compound  symmetry  case  expt.  theory  result
tetragonal MnRh2ZnSb  No. 129  -  -  DFT-r2SCAN  formation energy per atom -0.47 eV per atom
Si8O17  Pmm2  -  -  DFT-HSE06  calculated electronic band gap 3.20 eV
tetragonal H4Si3O4  No. 122  -  -  r²SCAN+D4  volume per atom 14.8 Å³/atom
rhombohedral Mg2ScSbO6  No. 148  (10-14)-oriented surface  -  DFT-r2SCAN  surface energy γ 1.50 J m⁻²
trigonal PbThCl6  No. 163  -  -  DFT-HSE06  calculated electronic band gap 4.80 eV
rhombohedral Ni2Cu4Zn5Ga2  No. 166  (01-111)-oriented surface  -  the study of adsorption in HSE06+D4 (starting from r²SCAN's structures)  hydrogen adsorption energy E_ads at the HSE06-D4 level -0.60 eV; ΔE_ads(CO) at the HSE06-D4 level -1.67 eV; HSE06-D4 adsorption energy of H relative to that of CO 1.06 eV
In2Si2O5  Ibam  -  -  DFT-HSE06  calculated Eg (direct) 2.81 eV
triclinic Ir7As5Te2Se9  No. 1  -  -  r²SCAN+rVV10  modulus of rigidity (G) 90 GPa; elastic modulus (E) 221 GPa
rhombohedral Sr2Pb4(OH)2S5  No. 166  -  -  r²SCAN+rVV10  total magnetic moment per atom 0.00 μ_B/atom
Co8Si  I4/mmm  -  -  DFT-r2SCAN  density ρ 8.49 g cm⁻³; energy above the convex hull of competing phases 58 meV atom⁻¹; atomisation energy per atom 4.77 eV per atom; DOS at the Fermi level 0.64 per eV per atom
cubic Cd3V2O8  No. 212  -  -  r²SCAN+U  bulk modulus K 99 GPa
tetragonal Mn3FeCo4Sb2  No. 139  -  -  DFT-r2SCAN  formation energy per atom -0.18 eV per atom
rhombohedral Sr4PdSe3  No. 166  -  -  r²SCAN+rVV10  bulk modulus K 45 GPa
monoclinic RaSiP2  No. 15  -  -  r²SCANh  calculated electronic band gap 1.63 eV
monoclinic PtRuTe4  No. 14  (102)-oriented surface  -  r²SCAN+rVV10  WF 4.77 eV
monoclinic BaBi4Ti4O15  No. 8  -  -  DFT-r2SCAN  formation energy per atom -2.52 eV per atom
cubic InTh4Te3  No. 229  (111)-oriented surface  -  r²SCAN+rVV10  surface energy γ 1.18 J m⁻²
tetragonal V2W  No. 139  (213)-oriented surface  -  DFT-r2SCAN  surface energy γ 3.25 J m⁻²
tetragonal BaZr4Tc2RuSn  No. 129  -  -  DFT-r2SCAN  density ρ 7.42 g cm⁻³; energy above the convex hull of competing phases 21 meV atom⁻¹; atomisation energy per atom 5.76 eV per atom; DOS at the Fermi level 0.49 per eV per atom
YRh5  P6/mmm  (10-10) surface  -  DFT-r2SCAN  surface energy γ 1.92 J m⁻²
La2Pt5B2  P4/mmm  (102) surface  -  DFT (LDA)  WF 4.09 eV
Ti2Cd2B3  R-3m  -  -  r²SCAN+rVV10  modulus of rigidity (G) 103 GPa; elastic modulus (E) 249 GPa
Ba4CaLaFe6O16  P4/mmm  -  -  r²SCAN+U, from the elastic constants  longitudinal sound velocity vl (polycrystalline average) 6.39 km/s; polycrystalline shear wave velocity vs 3.54 km/s; Debye characteristic temperature from elastic data 494 K
1T-ZrS2  -  -  formation enthalpy = -573 kJ/mol (powder, assessed value from the OECD NEA thermochemical review)  r²SCAN+rVV10  formation energy per atom -1.80 eV per atom